First-principles data

BaAcGaO4 [I4mm] by HISS+SOC => calculated band gap 5.03 eV
LaPo [Fm-3m] by GGA-PBEsol => calculated band gap 0.00 eV
HfZrRh2As2 [R3m] by GGA-PBEsol (remark: doubtful) => static dielectric constant 22.6
Pb2LaTaO6 [R-3] by GGA-PBEsol => calculated band gap 2.75 eV
BeMgZn2S4 (beryllium magnesium zinc sulfide) [P-42m] by LDA => E_form -1.09 eV atom⁻¹
Sr4Pt [P2/m], on the lattice of Ba4Pt by PET-OMat-S (machine-learned potential) (remark: without LO-TO splitting) => highest-frequency Γ mode without LO–TO splitting 115 cm^-1
ZrPtZn intermetallic [P-62m] by r²SCAN => softest optical mode frequency at q = 0 (negative if unstable) 90.90 cm^-1
K6S2Se [I4/mmm] by GGA-PBEsol => mean atomic volume 34.3 Å³ per atom
B1 GaN, -1% [001] uniaxial strain by rSCAN => mean atomic volume 9.4 Å³ per atom; vs measured: unstrained GaN (P63mc): volume = 11.52 Å³/atom (diffraction)
MgZn2S3 [P3m1], +1% biaxial strain in the (0001) plane by LDA (VWN) => calculated smallest valence-to-conduction band gap at the same k-point 2.036 eV
Pb2ZrTiO6 [Cm] by GGA-PBEsol => calculated band gap 2.74 eV
Pb4GeS3Se2 [I4mm] by PET-OMAD-S (machine-learned potential) => E_form -0.46 eV atom⁻¹
ScAlPAs [P3m1] by GGA-PBEsol => E_form -0.63 eV atom⁻¹
LaPd2Ag3 intermetallic [P6/mmm] by HSE03+SOC => calculated band gap 0.00 eV
ZnCdSSe [Cm], biaxial ε_∥ = -1%, (001) plane by HISS => calculated band gap 2.55 eV; vs measured: Cd0.5Zn0.5S0.5Se0.5 (wurtzite, P63mc): band gap = 2.45 eV (film, 300 K, optical transmission)
Ag4SnBi intermetallic [P4/mmm] by r2SCAN+SOC => E_form 0.13 eV atom⁻¹